| compound | symmetry | case | method | remark | result | measured |
|---|---|---|---|---|---|---|
| tetragonal InPdAu2 | P4/mmm | - | PBEsol | - | density of states within about 0.4 eV of the Fermi level 0.390 states/eV per atom | - |
| InSn | P63/mmc | (10-10) surface, 12.0 Å film | r2SCAN | - | density of states within about 0.2 eV of the Fermi level 0.557 states/eV per atom | - |
| monoclinic SnSiS2Te2 | Pm | atomically thin sheet, 2-layer slab | LDA | - | density of states within about 0.2 eV of the Fermi level 0.378 states/eV per atom | - |
| orthorhombic IrMo2RuSi8 | Cmmm | - | PBEsol | - | density of states within about 0.4 eV of the Fermi level 0.410 states/eV per atom | - |
| 1T-HfS2 | - | atomically thin sheet, 5-layer slab | LDA | - | ionization potential 6.32 eV | - |
| InAl2P3 | Cmc21 | (100) surface, 17.9 Å film | HSE06@PBE | - | calculated band gap 2.40 eV | - |
| alpha-cristobalite SiO2 | P41212 | (001) surface, 6.9 Å film | LDA | - | surface energy 2.29 J/m² | SiO2 (amorphous): mean surface energy = 0.259 J/m² (296 K, heat of solution) |
| strontiofluorite (SrF2) | - | (311) face, thickness t = 8.8 Å | PBE | - | mean distance to the nearest neighbour 2.378 Å; distance between the film's outermost nuclei 7.759 Å; shortest distance between two atoms 2.276 Å | - |
| hexagonal InBaBO3F2 | P-62c | neutral vacant B site, calculated in a cell of 48 atoms | PBEsol | - | mean outward shift of the defect site's first shell of neighbours 0.072 Å; largest shift of a host atom 0.409 Å | - |
| monoclinic TiSiGe | P2/c | (001) face, thickness t = 12.0 Å | PBE | doubtful: it includes the strain energy of another functional's geometry | surface energy 1.60 J/m² | - |
| orthorhombic Pb3S2Se | Immm | (001) face, thickness t = 19.0 Å | MACE-MPA-0 (machine-learned potential) | - | surface energy 0.30 J/m² | - |
| β-NbNO | - | C substituting for N, dopant: C, 25% | PBEsol | - | calculated widest gap near the Fermi level 0.759 eV; calculated gap between filled and empty levels 0.000 eV | NbNO (P21/c): band gap = 2.1 eV (film) |
| B27 TiSi | - | (100) face, thickness t = 9.8 Å | PBE | - | mean distance to the nearest neighbour 2.462 Å; distance between the film's outermost nuclei 8.148 Å; shortest distance between two atoms 2.383 Å | - |
| tetragonal LiSb | P4/mmm | neutral native Sb interstitial, supercell of 32 atoms, under lithium-rich conditions | rSCAN | doubtful: it includes the strain energy of another functional's geometry | formation energy 2.90 eV | - |
| tetragonal CuNaSe | P4/nmm | Cd substituting for Cu, 1 out of 8 | PBEsol | - | lattice constant a 4.066 Å; lattice constant c 6.999 Å; mean distance from the doped site to its 4 nearest neighbours 2.684 Å; change in volume per atom 4.848 % | - |
| alpha-Zn3P2 | P4_2/nmc | neutral interstitial Li atom, supercell of 40 atoms, under phosphorus-rich conditions | PBEsol | doubtful: it includes the strain energy of another functional's geometry | formation energy -0.68 eV | - |